## PbFeO(BO3) in Pnma
BEEF-vdW results
spin moment of Fe: 3.60 μB

## CdCl2-type NiCl2
LDA results
remark: in its own antiferromagnetic order
net magnetic moment: 0.0 μB/atom

## tetragonal Mn2Sb in P4/nmm
vdW-DF2 results
volume: 18 Å³/atom
measured: volume 18.17 Å³/atom (diffraction)

## α-BiB3O6 in C2
r²SCANh results
computed least direct gap: 5.80 eV

## monoclinic KSb in P2_1/c
rev-vdW-DF2 results
volume: 38 Å³/atom
measured: volume 37.39 Å³/atom (diffraction)

## orthorhombic FeGdO3 in Pnma
r²SCAN+D3 results
isotropic shear modulus: 86.3 GPa
isotropic Young's modulus: 225 GPa
isotropic Poisson's ratio: 0.307
elastic constant C11: 294 GPa
elastic constant C12: 147 GPa
elastic constant C13: 149 GPa

## rhombohedral CsGeBr3 in R3m, on the r2SCAN+rVV10 structure
G₀W₀@PBE results
computed least direct gap: 2.00 eV

## orthorhombic VKO3 in Pbcm
r²SCAN+rVV10 results
volume: 15 Å³/atom
measured: volume 15.87 Å³/atom (diffraction)